Computed values

formula & symmetry & system & method & remark & result & measured \\
\hline
tetragonal Pb2CaNBi & P4/mmm, #123 & - & BEEF-vdW & - & volume 26.6 Å³ per atom & - \\
rhombohedral Sc2In2AlN5 & R3m, #160 & - & PET-OMAD-S (machine-learned potential) & - & formation energy per atom -0.98 eV atom⁻¹ & - \\
rhombohedral InAlNAs & R3m, #160 & - & PBEsol & - & DOS within ~0.2 eV of E_F 0.126 states/eV per atom & - \\
tetragonal RuMo2SiN2 & P4mm, #99 & - & PBEsol & - & formation energy per atom -0.34 eV atom⁻¹ & - \\
orthorhombic IrF4 & Fdd2, #43 & at 7.5 GPa & PBEsol & - & volume 11.3 Å³ per atom & - \\
quaternary Heusler CrFeCoGe & F-43m, #216 & -1.6% biaxial strain in the (001) plane & PBEsol+DMFT & - & largest lasting magnetic moment of any d shell in the paramagnetic regime 2.152 Bohr magnetons; largest equal-time local magnetic moment of any d shell 2.753 Bohr magnetons & - \\
cubic Cu4MgCd3Bi4 & P-43m, #215 & - & PET-OMAD-S (machine-learned potential) & - & Hill-averaged shear modulus G_H 23.12 GPa; VRH-averaged elastic modulus E 61.89 GPa; elastic stiffness constant C11 96.35 GPa; elastic stiffness constant C12 47.56 GPa; elastic stiffness constant C44 22.31 GPa; ν_VRH 0.338 & - \\
trigonal Pt3SSe5 & P31m, #157 & - & LDA & doubtful: it relaxed to a cell whose proportions differ from the given one's by over 8% & volume 18.8 Å³ per atom & - \\
Cs2HfO3 & Cmce & - & EV93 & - & mean high-frequency relative permittivity 2.937; isotropically averaged refractive index n(λ → ∞) 1.714 & - \\
tetragonal MoIr5Si4 & P4/mmm, #123 & - & MACE-MPA-0 (machine-learned potential) & - & formation energy per atom -0.37 eV atom⁻¹ & - \\
kesterite Cu2ZnSiS4 & I-4 & - & WC & - & elastic stiffness constant C33 125.8 GPa; elastic stiffness constant C44 46.88 GPa; ν_VRH 0.336; polycrystalline longitudinal elastic wave velocity v_l 5.921 km/s; transverse elastic wave velocity in the polycrystal 2.945 km/s; θ_D^el 377.6 K & - \\
hexagonal La2AsTe & P63/mmc, #194 & - & PBEsol & - & formation energy per atom -1.61 eV atom⁻¹ & - \\
tetragonal YMnSb2 & P4/nmm, #129 & - & PBEsol & - & DOS within ~0.2 eV of E_F 0.864 states/eV per atom; max. atomic spin moment m_s 3.109 Bohr magnetons & - \\
orthorhombic CrBrI2 & Amm2, #38 & - & HSE06 & not the ground state & calculated energy gap 1.61 eV & - \\
hexagonal TiMo2TaTe8 & P-6m2, #187 & - & rev-vdW-DF2 & - & DOS within ~0.4 eV of E_F 0.447 states/eV per atom & - \\
Pb2Te3 & C2/c & - & PBEsol & - & formation energy per atom -0.22 eV atom⁻¹ & - \\
monoclinic KScSiSe2S2 & P21, #4 & on the lattice of KYSiSe2S2 & PBEsol & doubtful & electron effective mass 1.70 m_0 & - \\
orthorhombic BaBiCuS2Se & Cmcm, #63 & - & LDA & - & calculated energy gap 1.19 eV & - \\
trigonal YGeTaO6 & P312, #149 & -3% biaxial strain in the (0001) plane, other dimensions held & PBEsol & - & median of the optical transition energies 9.006 eV; elastic strain energy 35.04 meV atom⁻¹; mean in-plane stress (negative in compression) -15.87 GPa & - \\
orthorhombic CuCd2GaTe4 & Pmn21, #31 & - & GW (G0W0 from r2SCAN) & - & calculated lowest direct band-gap energy E_dir 1.259 eV; median of the optical transition energies 4.722 eV & - \\
trigonal Hf3VS4Se4 & P-3m1, #164 & - & rev-vdW-DF2 & - & net spin moment 0.09 μB/atom & - \\
Ti3MoCo2Si3 & Amm2 & -2% biaxial strain in the (001) plane & r²SCAN & - & DOS within ~0.2 eV of E_F 0.515 states/eV per atom; elastic strain energy 12.51 meV atom⁻¹; mean in-plane stress (negative in compression) -7.702 GPa & - \\
tetragonal Mn2Cu3 & I4/mmm, #139 & - & MACE-MPA-0 (machine-learned potential) & not the ground state & formation energy per atom 0.12 eV atom⁻¹ & - \\
LiMgCoPb & F-43m & - & AM05 & - & DOS within ~0.2 eV of E_F 0.706 states/eV per atom; avg. Fermi velocity v_F 4.481 10⁵ m/s; spin polarization P close to the Fermi level -10.81 % & - \\
PbMoF6 & P312 & +3% uniaxial strain along [0001] & PBEsol & - & net spin moment 0.25 μB/atom & - \\
Mg3Cu3Bi4 & P-43m & - & PET-OMat-S (machine-learned potential) & - & Hill-averaged shear modulus G_H 1.81 GPa; VRH-averaged elastic modulus E 5.35 GPa; elastic stiffness constant C11 45.53 GPa; elastic stiffness constant C12 41.08 GPa; elastic stiffness constant C44 1.57 GPa; ν_VRH 0.479 & - \\
monoclinic C4H12CuN2O4 & P21/c, #14 & at 2 GPa & HSE06+D3 & - & longest Cu–X distance (X = first-shell neighbor) 2.021 Å; volume strain ε_V -7.664 % & - \\
monoclinic AgCu2In5 & Cm, #8 & -1.6% biaxial strain in the (001) plane & HSE06 & - & elastic strain energy 3.271 meV atom⁻¹; mean in-plane stress (negative in compression) -1.306 GPa & - \\
tetragonal Cd2SeTe & P-4m2, #115 & - & rSCAN & doubtful: it includes the strain energy of another functional's geometry & relative energy vs. the Pmn21 polymorph 4.25 meV atom⁻¹ & - \\
monoclinic MgCdHg4P4 & C2/m, #12 & - & HSE06 & - & DOS within ~0.2 eV of E_F 0.097 states/eV per atom & - \\
brownmillerite-type Sr2In2O5 & - & - & SevenNet-0 (machine-learned potential) & - & volume 16.2 Å³ per atom & volume = 15.46 Å³/atom (diffraction) \\
orthorhombic Ni2AgCu6Sn3 & Imm2, #44 & - & PBEsol & - & volume 13.9 Å³ per atom & - \\